Computed values

Crystal; Symmetry; Functional; Result; expt.
V2Si; I4/mcm; PBE; total magnetic moment per atom 0.0 μB per atom; -
CoVO(PO4); C2/c; PBEsol; "ρ_calc 4.29 g/cm³; DOS at the Fermi level 0.62 per eV per atom"; -
K2CuSb; Cmcm; r²SCAN+rVV10; average volume per atom 32 Å³/atom; -
LaFeReO6; C2/c; r2SCAN; total magnetic moment per atom 0.4 μB per atom; -
RbPbSb; P-4m2; r²SCAN+rVV10; ΔH_f -0.4 eV atom⁻¹; -
GdTiC2; R-3m; PBE; average volume per atom 13 Å³/atom; -
LiNi2AlO4; Cmmm; r²SCAN+U; "highest magnetic moment on any atom 1.64 μB; J_s 0.00 T; ferromagnetic stabilization energy relative to the lowest competing magnetic order -124.9 meV per magnetic atom"; -
LiMo4O8; Pm; r²SCAN+U; "ρ_calc 5.44 g/cm³; E_compound − E_competing phases 63 meV atom⁻¹; DOS at the Fermi level 0.17 per eV per atom"; -
PbO2; P42/nmc; optB86b-vdW; average volume per atom 13 Å³/atom; PbO2 (P42/mnm): volume 13.87 Å³/atom (diffraction)
AgBiTe2; P-3m1; HSE06; calculated smallest valence-to-conduction band separation at the same k-point 1.16 eV; AgBiTe2 (rocksalt (B1), Fm-3m): band gap 0.3 eV
Si2As2Te; Cmc21; r2SCAN; total magnetic moment per atom 0.0 μB per atom; -
UO2F; P21/m; r²SCAN+rVV10; total magnetic moment per atom 0.0 μB per atom; -